First-principles data

RPBE predicts that luzonite (Cu3AsS4) (compare: mixture) has a volume in RPBE of 19.48 Å³ per atom and a formation energy in RPBE of -0.143 eV per atom. In experiments on Cu3AsS4 (Pmn21), the volume is 18.46 Å³/atom (diffraction) and the formation enthalpy is -172.2 kJ/mol (powder, 298 K, EMF).

RPBE gives tetragonal Ce1 Ni9 Si4 (I4/mcm) (compare: elements) a volume in RPBE of 12.79 Å³ per atom, a formation energy in RPBE of -0.559 eV per atom and a largest moment on an atom in RPBE of 0.00 μB. As measured, it has a volume of 12.59 Å³/atom (diffraction).

RPBE predicts that orthorhombic Gd1 H1 O2 (Pmn2_1) (compare: structure) has a volume in RPBE of 12.04 Å³ per atom, a formation energy in RPBE of -2.394 eV per atom and a largest moment on an atom in RPBE of 6.82 μB.

RPBE predicts that orthorhombic As1 Ru2 (Pnma) (compare: mixture) has a volume in RPBE of 14.41 Å³ per atom and a formation energy in RPBE of -0.022 eV per atom.

RPBE predicts that Sc6Rh8Pt8Si7 (Fm-3m) (compare: elements) has a volume in RPBE of 15.77 Å³ per atom and a formation energy in RPBE of -1.007 eV per atom.

RPBE gives monoclinic B2 Be6 O9 (P2_1) (compare: mixture) a volume in RPBE of 7.26 Å³ per atom and a formation energy in RPBE of -2.425 eV per atom.

RPBE gives orthorhombic B7 P1 Ru8 (Amm2) (compare: mixture) a volume in RPBE of 10.76 Å³ per atom and a formation energy in RPBE of -0.322 eV per atom.

RPBE predicts that orthorhombic Mg1 Pd4 Rh5 Ti2 (Pmm2) (compare: mixture) has a volume in RPBE of 15.13 Å³ per atom and a formation energy in RPBE of -0.548 eV per atom.

RPBE predicts that tetragonal Ba2 Br2 Cu3 O4 (I4/mmm) (compare: mixture) has a volume in RPBE of 22.60 Å³ per atom, a formation energy in RPBE of -1.355 eV per atom and a largest moment on an atom in RPBE of 0.40 μB. In experiments on Ba2 Br2 Cu3 O4 (I4/mmm), the volume is 20.31 Å³/atom (diffraction).

RPBE predicts that orthorhombic Ge6 La2 Pt1 (Amm2) (compare: mixture) has a volume in RPBE of 23.02 Å³ per atom and a formation energy in RPBE of -0.558 eV per atom.

RPBE predicts that trigonal Al2 Ba2 La1 Nb1 O9 (P-3m1) (compare: mixture) has a volume in RPBE of 12.68 Å³ per atom and a formation energy in RPBE of -2.798 eV per atom.

RPBE gives cubic Cd1 Pt4 Y1 (F-43m) (compare: elements) a volume in RPBE of 18.81 Å³ per atom and a formation energy in RPBE of -0.804 eV per atom.

RPBE gives orthorhombic As3 Cr5 (Pnma) (compare: mixture) a volume in RPBE of 14.67 Å³ per atom, a formation energy in RPBE of -0.007 eV per atom and a largest moment on an atom in RPBE of 2.86 μB.

RPBE predicts that monoclinic O2 Ta1 (P2_1/c) (compare: mixture) has a volume in RPBE of 12.13 Å³ per atom and a formation energy in RPBE of -2.410 eV per atom. In experiments on O2 Ta1 (I41/a), the volume is 11.31 Å³/atom (diffraction).

RPBE gives L21 Co2TaAl (compare: mixture) a volume in RPBE of 13.48 Å³ per atom, a formation energy in RPBE of -0.463 eV per atom and a largest moment on an atom in RPBE of 1.06 μB.

RPBE predicts that monoclinic Cu2 Mn3 O8 (C2/m) (compare: mixture) has a volume in RPBE of 10.71 Å³ per atom, a formation energy in RPBE of -1.197 eV per atom and a largest moment on an atom in RPBE of 2.46 μB. Experiment gives Cu2 Mn3 O8 (C2/m) a volume of 10.04 Å³/atom (diffraction).

RPBE predicts that triclinic Cu1 Li2 O12 Re3 (P-1) (compare: mixture) has a volume in RPBE of 36.16 Å³ per atom and a formation energy in RPBE of -1.698 eV per atom.

RPBE gives Rb2CaH4 (I4/mmm) (compare: mixture) a volume in RPBE of 23.07 Å³ per atom and a formation energy in RPBE of -0.269 eV per atom. When it is measured, the volume is 21.43 Å³/atom (diffraction).

RPBE predicts that rhombohedral PbZrO3 (R3c) (compare: mixture) has a volume in RPBE of 15.48 Å³ per atom and a formation energy in RPBE of -2.323 eV per atom. Measurements on PbZrO3 (Pbam) find a volume of 14.27 Å³/atom (100 K, diffraction).

RPBE gives Cs2Li5Zn2Cl11 (R3) (compare: mixture) a volume in RPBE of 34.27 Å³ per atom and a formation energy in RPBE of -1.658 eV per atom.

RPBE predicts that Na2ZnO2 (Ibam) (compare: structure) has a volume in RPBE of 14.42 Å³ per atom and a formation energy in RPBE of -1.242 eV per atom. Experimentally, Na2ZnO2 (phase not stated) has a formation enthalpy of -188 kcal/mol (298 K).

RPBE predicts that monoclinic Lu1 O8 P2 Tl1 (C2/m) (compare: mixture) has a volume in RPBE of 14.45 Å³ per atom and a formation energy in RPBE of -2.086 eV per atom.

RPBE predicts that rhombohedral Ca1 Mn1 O6 Tc2 (R3) (compare: mixture) has a volume in RPBE of 11.88 Å³ per atom, a formation energy in RPBE of -1.563 eV per atom and a largest moment on an atom in RPBE of 4.04 μB.

RPBE predicts that monoclinic O5 Ti3 (C2/m) (compare: mixture) has a volume in RPBE of 11.14 Å³ per atom and a formation energy in RPBE of -2.757 eV per atom. As measured, O5 Ti3 (Cmcm) has a volume of 10.77 Å³/atom (diffraction). As measured, O5 Ti3 (β) has a formation enthalpy of -585 kcal/mol (298 K).